DSH+SOC predicts that Bi2OS2 in P4/nmm, tetragonal ((001) in-plane biaxial strain of +3%, no out-of-plane cell relaxation) has a calculated VBM–CBM gap of 0.71 eV. In the lab, Bi2OS2 (P4/nmm) shows an optical gap of 0.99 eV (from a Tauc plot that assumes a direct transition, at an unstated temperature, by diffuse reflectance, on a powder).

DD-r²SCANH predicts that LaGeNO2 in Imma, orthorhombic has a calculated VBM–CBM gap of 2.59 eV.

hybrid DFT (HSE06) gives Sr2Pt2Cd in Immm, orthorhombic a calculated VBM–CBM gap of 0.00 eV.

hybrid DFT (HSE06) predicts that Mg4Te3Se in Pmm2, orthorhombic has a calculated VBM–CBM gap of 2.89 eV.

DFT (PBEsol) predicts that Ag3Au3TaNbS8 in C222, orthorhombic has a calculated VBM–CBM gap of 0.91 eV.

r²SCAN0 gives GaAs in P42/mnm (+2.4% biaxial strain in the (001) plane) a calculated VBM–CBM gap of 1.90 eV. When unstrained GaAs (zincblende, F-43m) is measured, the band gap is 1.42 eV (297 K, earlier measurement quoted from literature).

evGW0@r²SCAN predicts that Ga2AlInAs3Sb in Cm, monoclinic ((100) in-plane biaxial strain of +2%, no out-of-plane cell relaxation) has a calculated VBM–CBM gap of 0.75 eV.

hybrid DFT (HSE06) gives MgZnCdSe3 in P1, triclinic a calculated VBM–CBM gap of 2.50 eV.